Calculated properties

According to r²SCAN, a (110)-oriented tetragonal Y2TeSe surface (P4mm) (film 11.6 angstroms in thickness) has an electron work function of 3.0 eV. According to SOGGA, the (010) surface of Cd3SeTe2 (Cc) (6.7 Å film) (remark: doubtful: it includes the strain energy of another functional's geometry) has a surface formation energy of 0.3 J m⁻². At the HSE06 level, Pd-site Pt (PtPd) in cubic Pd2P (Fm-3m) (1 out of 16) shows a substitutional energy of 0.1 eV. At the vdW-DF2 level, O-site N (NO) (site 1 of 3) in monoclinic Bi2RuCaO8 (P2/m) (1 out of 16) (remark: doubtful: it includes the strain energy of another functional's geometry) shows a substitutional energy of 4.4 eV. According to LDA, a (0001) film of V2Ru (about 13 Å thick ({111} on the underlying cubic axes), with Ta for the outermost V) has an electron work function of 3.2 eV. According to MS1, Ge-site Na (NaGe) in chalcopyrite CdGeAs2 (1 out of 8) (remark: doubtful: it includes the strain energy of another functional's geometry) has a substitutional energy of 2.0 eV. According to r²SCAN, neutral Cu on the Sb site (CuSb) in hexagonal CuEuSb (P63/mmc) (vs. pure elements, 24 atoms/cell) has an E_f of 2.9 eV. According to r²SCAN, O-site P (PO) in orthorhombic GaLaOS2 (Pbcm) (1 out of 8) has a calculated max. energy gap near E_F of 1.663 eV and a calculated energy separation between the highest filled and lowest empty states of 0.500 eV. In experiments on undoped GaLaOS2 (Pbcm), the band gap is 3.0 eV (diffuse reflectance).